Computed values

Experiment gives CaPtGe (Pnma) a volume of 19.59 Å³/atom (diffraction). When CaPtGe [P21/c, no. 14] is calculated with PBEsol, the average volume per atom is 20.2 A^3/atom.

We ran PBEsol on Fe2Pt2Ni3 [C2/m, no. 12] and found that its average volume per atom is 12.1 A^3/atom.

We ran rigid-ion Morse (force field) on Ruddlesden-Popper Sr3Fe2O6 (remark: not the ground state) and found that its average volume per atom is 13.9 A^3/atom.

We ran r²SCAN on Ti4BiSb3 [R3, no. 146] and found that its average volume per atom is 20.1 A^3/atom.

When CoPd [R-3m, no. 166] is calculated with MEAM (force field), the average volume per atom is 13.0 A^3/atom.

We ran PBEsol on Cd4Te3Se [Cm] and found that its average volume per atom is 32.7 A^3/atom.

When Pt5S4 [P21/c] is calculated with PBEsol, the average volume per atom is 16.5 A^3/atom.

When Ba3PdO4 [I4/mmm, no. 139] is calculated with MACE-MPA-0 (machine-learned potential), the average volume per atom is 19.1 A^3/atom.

We ran r²SCAN on MgOsO4 [Cmmm] and found that its average volume per atom is 10.8 A^3/atom.

We ran PBEsol on CsRbAu2S4 [P4/m, no. 83] and found that its average volume per atom is 27.4 A^3/atom.

When TiNb5C2As2 [Amm2, no. 38] is calculated with PET-MAD-S 1.6 (machine-learned potential), the average volume per atom is 14.6 A^3/atom.

We ran HSE06 on CaSe [P63/mmc, no. 194] and found that its average volume per atom is 32.1 A^3/atom.

We ran PBEsol on O3-type NaCoO2 and found that its average volume per atom is 9.3 A^3/atom.

We ran MACE-MPA-0 (machine-learned potential) on LiCdInSe3 [P1] and found that its average volume per atom is 27.9 A^3/atom.

We ran SevenNet-l3i5 (machine-learned potential) on TaNbMoCr [F-43m] and found that its average volume per atom is 16.0 A^3/atom.

We ran rVV10 on VSn3SSe7 [Cm, no. 8] and found that its average volume per atom is 25.4 A^3/atom.

We ran r²SCAN on MgZr3N4 [I4/mmm] and found that its average volume per atom is 11.7 A^3/atom.

When V4O2H7F [P1, no. 1] is calculated with r²SCAN, the average volume per atom is 9.9 A^3/atom.

We ran PBEsol on MgGaAlSe2STe [P1, no. 1] and found that its average volume per atom is 25.8 A^3/atom.

We ran r²SCANh on CsZnCdBO3Cl2 [R3, no. 146] and found that its average volume per atom is 25.0 A^3/atom.

When Pb4Sn2Mg2Te7S [P1] is calculated with r²SCAN, the average volume per atom is 31.5 A^3/atom.

We ran PET-OMat-S (machine-learned potential) on CaSn2Se3 [C2/m] and found that its average volume per atom is 27.7 A^3/atom.

When orthorhombic Ti3Sn is calculated with r²SCAN, the average volume per atom is 17.8 A^3/atom.

When CdTe (F-43m) is measured, the volume is 34.01 Å³/atom (diffraction). We ran r²SCAN on CdTe [P42/mnm] and found that its average volume per atom is 36.8 A^3/atom.

We ran MEAM (force field) on Co4Pd [P-3m1, no. 164] and found that its average volume per atom is 11.9 A^3/atom.

When Au2Sn3 [P63/mmc, no. 194] is calculated with PBEsol, the average volume per atom is 23.9 A^3/atom.

When Ti4InBiN2 [P-6m2] is calculated with PET-OMAD-S (machine-learned potential), the average volume per atom is 14.6 A^3/atom.

We ran r²SCAN on Sc3InGa2Al4N10 [C2, no. 5] and found that its average volume per atom is 12.2 A^3/atom.

We ran r²SCAN on MoGeSi [P4/nmm] and found that its average volume per atom is 15.0 A^3/atom.

We ran r²SCAN on Sc10Sb3As5Se2 [Pm, no. 6] and found that its average volume per atom is 22.0 A^3/atom.

We ran HSE06 on In2GaAlS6 [C2/c, no. 15] and found that its average volume per atom is 23.4 A^3/atom.

We ran HSE06 on Be2Ge2PAs3 [C2, no. 5] and found that its average volume per atom is 19.0 A^3/atom.